Computed values

## ordered Cs0.25Rb0.5Na0.25F [#44]
PBEsol results
formation energy: -2.59 eV/atom

## BeZnS2 [P3m1], -2% uniaxial strain along [1-100]
rSCAN results
calculated Eg^dir: 3.645 eV

## Ta2PtAl3 [#156]
SevenNet-0 (machine-learned potential) results
remark: doubtful: it relaxed to a cell whose proportions differ from the given one's by over 8%
formation energy: -0.38 eV/atom

## Ba2LiAgP2 [#12]
PBEsol results
directionally averaged hole effective mass (harmonic mean): 0.226 m_e
Hill-averaged shear modulus GH: 33.47 GPa
E_VRH: 82.13 GPa
highest Γ-point phonon frequency of the simulation cell: 380.9 1/cm
enthalpy of mixing ΔH_mix from the P63/mmc end members BaAgP and BaLiP: -0.248 meV/atom
Poisson's ratio (Hill): 0.227

## BaZrPb2O6 [#99]
r2SCAN results
me*: 0.23 m_e

## In2AlGaN3As [#6]
r2SCAN results
near-Fermi-level density of states (DOS, window half-width ≈ 0.4 eV): 0.102 states/eV per atom
highest Γ-point phonon frequency of the simulation cell: 637.2 1/cm
enthalpy of mixing ΔH_mix from the Pm end members In2Al2N3As and In2Ga2N3As: -3.721 meV/atom

## RbAuF6 [#148]
RS-DDH results
calculated Eg^dir: 6.724 eV

## MgSnHg2S4 [#121]
HSE06 results
calculated electronic band gap: 1.17 eV

## BaCo2Sn2 [#139]
PBEsol results
net magnetization: 0.16 μB per atom

## MgYPd2 [Fm-3m]
HSE06 results
near-Fermi-level density of states (DOS, window half-width ≈ 0.2 eV): 0.377 states/eV per atom
⟨vF⟩: 9.273 10⁵ m/s

## W3S5Se [#156]
rVV10 results
directionally averaged hole effective mass (harmonic mean): 0.798 m_e
Hill-averaged shear modulus GH: 37.73 GPa
E_VRH: 93.16 GPa
C11: 218.7 GPa
C12: 50.98 GPa

## Al5PN2Sb2 [#44]
LDA results
near-Fermi-level density of states (DOS, window half-width ≈ 0.2 eV): 0.290 states/eV per atom

## TaCo3 [#69]
r2SCAN results
cell volume per atom: 12.1 Å3/atom
measured: TaCo3 (Pm-3m): volume = 12.36 Å³/atom (diffraction)

## HfSnSe2Te2 [#164], under uniaxial strain of -1.2% in the [0001] direction
HSE06+D3(BJ) results
near-Fermi-level density of states (DOS, window half-width ≈ 0.2 eV): 0.123 states/eV per atom

## Ga2B2AsPSb2 [#5]
PBEsol results
Hill-averaged shear modulus GH: 60.26 GPa
E_VRH: 147.1 GPa
highest Γ-point phonon frequency of the simulation cell: 640.1 1/cm
enthalpy of mixing ΔH_mix from the I212121 end members GaBPSb and GaBAsSb: -3.296 meV/atom
Poisson's ratio (Hill): 0.220
HV (empirical estimate): 9.099 GPa

## K2HfRuO6 [#225]
r2SCAN results
spin polarisation of the electronic states near the Fermi level: 91.61 %
maximum local spin moment: 1.169 Bohr magnetons